Simulation summary

crystal; space group; observed; method; remark; formation energy [eV per atom]
pyrite-type MnTe2; Pa-3; formation enthalpy -125.6 kJ/mol; OFR2; -; -0.2
orthorhombic iridium monosilicide; -; formation enthalpy -134 kJ/mol, or -0.694 eV/atom (298 K); SCAN; -; -0.8
cubic lutetium dihydride; -; formation enthalpy -49.5 kcal/mol (from dissociation pressures); r2SCAN+D3; -; -0.8
copper(II) aluminate spinel; -; formation enthalpy -1824 kJ/mol (powder, DSC of the reaction with CO); r²SCAN; -; -2.5
A15 Ti3Ir; -; -; rev-vdW-DF2; -; -0.6
MnNi; P4/mmm; -; r2SCAN+rVV10; -; -0.3
ReB4 (rhenium tetraboride); P6_3/mmc; -; HSE; -; -0.2
ScCl3 (scandium trichloride); R-3; formation enthalpy -215 kcal/mol (BiI3 type, 298 K); HSE06+D3; -; -2.4
zircon-type lutetium(III) phosphate; I4_1/amd; formation enthalpy -1956 kJ/mol, or -3.378 eV/atom (powder, 298.15 K, oxide-melt solution calorimetry); BEEF-vdW; -; -3.0
berthierite (FeSb2S4); -; formation enthalpy -256.2 kJ/mol (298.15 K, critical compilation of equilibrium and calorimetric data); BLYP; it relaxed far from the starting structure; -0.2
Ba2Cu3O4Cl2; I4/mmm; -; revTPSS; -; -1.5
FeSb2O4; P42/mbc; -; vdW-DF-cx; -; -1.2
pyrite-type nickel disulphide; Pa-3; formation enthalpy -130 kJ/mol, or -0.46 eV/atom; revTPSS; -; -0.2
Cr3Si; Pm-3n; formation enthalpy -30 kcal/mol (298 K); r2SCAN+D4; -; -0.2
Zn3P2S8; P-4n2; -; rVV10; -; -0.5
NdAlGe; I4_1md; -; HSE; -; -0.8
BaMn2Sb2; I4/mmm; -; revPBE+D3; D3 may have made this false; -0.6
USi3 (uranium trisilicide); Pm-3m; formation enthalpy -31.6 kcal/mol, or -0.343 eV/atom (298 K); MS2; -; -0.2
Nb5Ga3; I4/mcm; formation enthalpy -212 kJ/mol (powder, high-temperature direct synthesis calorimetry); vdW-DF3-opt2; -; -0.3
α-Bi2O3; P21/c; formation enthalpy -578 kJ/mol, or -1.198 eV/atom (298 K); r2SCAN+rVV10, corrected for spin-orbit coupling; -; -1.2
LaRu4P12; Im-3; -; optB86b-vdW; -; -0.7
L21 Ni2ZrAl; -; -; r2SCAN0; -; -0.6
BaFeSi4O10; P4/ncc; -; r2SCAN+rVV10; -; -2.9
PrPt; Pnma; PrPt (Cmcm): formation enthalpy -1.072 eV/atom (298 K, high temperature calorimetry); GGA-PBE; -; -1.1